Calculated properties

* GaSiP (R3m, no. 160): PBEsol formation energy -0.25 eV per atom
* rock-salt cadmium(II) telluride (Fm3̄m, no. 225), biaxial ε_∥ = -0.75%, (110) plane: AM05 mean atomic volume 27.1 Å^3/atom; vs measured: unstrained CdTe (F-43m): volume 34.01 Å³/atom (diffraction)
* HfAuGa (P-62m): PBEsol c33 142.8 GPa, c44 63.31 GPa, Poisson's ratio ν_H in the Hill approximation 0.372, longitudinal sound speed in the polycrystalline material 3.764 km/s, transverse sound velocity v_t of the polycrystalline aggregate 1.701 km/s, Debye characteristic temperature from elastic data 218.9 K
* SrTaNO2 (Pmc21), +2% uniaxial strain along [010]: r2SCAN photon energy at which the absorption coefficient reaches 10 μm⁻¹ 3.198 eV, reflectance at 589 nm 21.55 %, real part of the complex refractive index at 589 nm 2.717, extinction coefficient at 589 nm 0.193, real part of the complex refractive index at 193 nm 1.920
* carbon diselenide (CSe₂) (P4₂/mnm, no. 136): HSE06+BSE lowest direct exciton binding energy 2.218 eV, spectral position of the lowest-energy bright exciton 2.585 eV
* K2NaSnOF5 (I4mm): PBEsol average electron effective mass 0.57 m₀
* FeAg₃F₇ (Cmmm, no. 65), under +3.6% shear between [100] and [001]: PBEsol DOS within ~0.4 eV of E_F 0.528 states/eV per atom, DOS spin polarization near E_F 35.13 %, largest local magnetic moment (spin contribution) 3.982 Bohr magnetons, strain energy per atom 0.399 meV per atom, shearing stress (τ) 0.326 GPa
* Sb₄Ta₂O₁₁ (P1̄, no. 2): PBEsol (remark: doubtful) average electron effective mass 1.09 m₀
* As4N6O (Pnnm): MACE-MPA-0 (machine-learned potential) lowest q = 0 optical phonon frequency ν_opt (minus sign if imaginary) -48.87 cm^-1
* Ba₂RuPbS₆ (P4/mmm, no. 123), at a pressure of 3 GPa: r2SCAN volume change -4.458 %
* C₁₀H₇N₃ (P1̄, no. 2), biaxial ε_∥ = +2.4%, (010) plane: TASK calculated lowest direct band-gap energy E_dir 2.801 eV
* In₂SnGeS₄ (P2/m, no. 10): SOGGA formation energy -0.37 eV per atom
* Pd₇Pb (Fm3̄m, no. 225), at a pressure of 8 GPa: r²SCAN+SOC DOS within ~0.2 eV of E_F 1.079 states/eV per atom
* WMoS₄, 2D sheet: LDA (remark: doubtful: it includes the strain energy of another functional's geometry) formation energy -1.01 eV per atom
* Sn₂HfO₄ (P4₂/mbc, no. 135): PBEsol c13 30.59 GPa, c33 169.1 GPa, c44 21.15 GPa, Poisson's ratio ν_H in the Hill approximation 0.381
* ethanenitrile (C₂H₃N) (P2₁/c, no. 14), at a pressure of 1.5 GPa: rVV10 average electron effective mass 1.76 m₀
* Rb₂KNaCu₂Sb₂ (Pm, no. 6): PBEsol0 calculated band gap 2.13 eV
* In₃CdBi (P2₁/m, no. 11): HSE06 mean atomic volume 27.2 Å^3/atom
* CoMnF₆ (R3̄, no. 148): HSE06 calculated lowest direct band-gap energy E_dir 2.229 eV, largest local magnetic moment (spin contribution) 2.918 Bohr magnetons
* Ba₂CaNAs (P4/mmm, no. 123), in the unit cell of Sr₂CaNAs: r2SCAN DOS within ~0.2 eV of E_F 0.150 states/eV per atom
* IrTeBr (Pmmn): r²SCAN+rVV10 DOS within ~0.2 eV of E_F 0.139 states/eV per atom
* Pd₃InSn₂ (P6̄m2, no. 187): r2SCAN DOS within ~0.2 eV of E_F 0.452 states/eV per atom
* WPd₈ (I4/mmm, no. 139), in the unit cell of WRu₈: WC DOS within ~0.2 eV of E_F 0.718 states/eV per atom
* ZrTeSe (P1, no. 1), ordered P1 structure with 67% unlike-atom pairs: PBEsol DOS within ~0.4 eV of E_F 0.334 states/eV per atom, E − E(Cm ordering) 1.757 meV per atom
* MgTiPt₄Ga₂ (Amm2, no. 38): MACE-MPA-0 (machine-learned potential) (remark: without LO-TO splitting) highest-frequency Γ mode without LO–TO splitting 262 cm^-1
* Bi₈O₈Te₃S (P4/mmm, no. 123): HSE06 calculated lowest direct band-gap energy E_dir 1.294 eV
* Ga₇N₂P₅ (I4̄m2, no. 119), +2.25% strain applied along the [001] axis: GFN1-xTB (tight binding) mean atomic volume 19.8 Å^3/atom
* Ti₃MoAl₂ (Cmmm, no. 65), biaxial ε_∥ = -1.5%, (100) plane: r2SCAN a-axis length 4.570 Å, cell length b 13.37 Å, unit-cell parameter c 6.146 Å, volumetric mass density 5.191 g/cm3, ⟨d_NN⟩ 2.677 Å, shortest Mo nearest-neighbour distance 2.651 Å
* Sc2ZnSb4 (P-4m2), +1.6% biaxial strain in the (001) plane: r2SCAN a-axis length 4.243 Å, unit-cell parameter c 9.546 Å, volumetric mass density 6.206 g/cm3, ⟨d_NN⟩ 2.883 Å, shortest Sb nearest-neighbour distance 2.643 Å, longest Sb–neighbour distance in the first coordination sphere 3.143 Å
* Ga₄P₃Bi (I4̄2m, no. 121): HLE17 photon energy at which the absorption coefficient reaches 10 μm⁻¹ 1.899 eV, reflectance at 589 nm 39.08 %, real part of the complex refractive index at 589 nm 4.115, extinction coefficient at 589 nm 0.925, real part of the complex refractive index at 193 nm 1.359, extinction coefficient at 193 nm 2.364
* lutetium sesquisulfide (Lu₂S₃) (Pnma, no. 62), +2% strain along [001], no Poisson relaxation: TM calculated lowest direct band-gap energy E_dir 0.827 eV
* Co₂AgSb₄ (R3̄m, no. 166): r2SCAN volumetric mass density 8.402 g/cm3, ⟨d_NN⟩ 2.650 Å, a-axis length 4.231 Å, unit-cell parameter c 27.25 Å, avg. 1NN shell distance (Sb site) 2.922 Å